{"compound": "Ir2Pd4Ge2Si", "space_group": "Pm", "method": "DFT-PBE", "first-shell ⟨d⟩ at the Ir site [Å]": 2.810}
{"compound": "WCo6", "space_group": "I4/mmm", "method": "PET-OMat-S (machine-learned potential)", "isotropic shear modulus μ (Hill approximation) [GPa]": 95.48, "E_VRH [GPa]": 248.4, "ν (Hill average)": 0.301, "longitudinal sound velocity v_l (polycrystalline) [km/s]": 5.523, "polycrystalline transverse sound velocity [km/s]": 2.949, "Θ_D (elastic) [K]": 433.1}
{"compound": "Ca2CdH6", "space_group": "I4/mmm", "method": "AM05", "mean density of states in a window of roughly ±0.2 eV centred on E_F [states/eV per atom]": 0.019}
{"compound": "ordered Mg0.25Zn0.75O", "space_group": "Pm", "method": "PBE0@PBE", "calculated band gap [eV]": 3.85, "lab value": "Mg0.25Zn0.75O (alloy, P63mc): band gap = 3.83 eV (film, optical absorption)"}